Computed values

- Pb4SrTe5 (space group R-3m), -0.8% biaxial strain in the (0001) plane: DFT-r2SCAN calculated band gap 1.34 eV
- ZrCu$_{4}$Al$_{8}$ (space group I4/mmm, no. 139): DFT-r2SCAN calculated band gap 0.00 eV
- orthorhombic BaTiO$_{3}$, under +1.5% shear between [010] and [100]: DFT-HSE06 calculated band gap 3.88 eV [experiment: unstrained BaTiO3 (P4mm): band gap = 3.2 eV]
- SnTiBr6 (space group C2/m): vdW-DF calculated band gap 0.96 eV
- B1 NaF, (001) plane strained biaxially by +1.6%: HSE06@PBE calculated band gap 8.35 eV [experiment: unstrained NaF (Fm-3m): band gap = 11.5 eV]
- UIrGa5 (space group P4/mmm), +1% uniaxial strain along [100]: DFT-HSE06 calculated band gap 0.00 eV
- InCl3, sheet: DFT-HSE06 calculated band gap 5.40 eV
- ZnGa$_{2}$S$_{2}$TeSe (space group P1, no. 1), ε = +1.6% along [001], all other strain components zero: RS-DDH calculated band gap 2.40 eV
- Pd$_{2}$B (space group Pnnm, no. 58), uniaxial [010] strain of -0.8%: SCAN+rVV10 calculated band gap 0.00 eV
- TiSiC$_{2}$ (space group R3m, no. 160): rSCAN calculated band gap 1.55 eV
- C$_{7}$H$_{8}$Se (space group P2$_{1}$, no. 4), pressure: 0.5 GPa: DD-r²SCANH calculated band gap 5.58 eV
- CaPd6Bi (space group Amm2): DFT-HSE06 calculated band gap 0.00 eV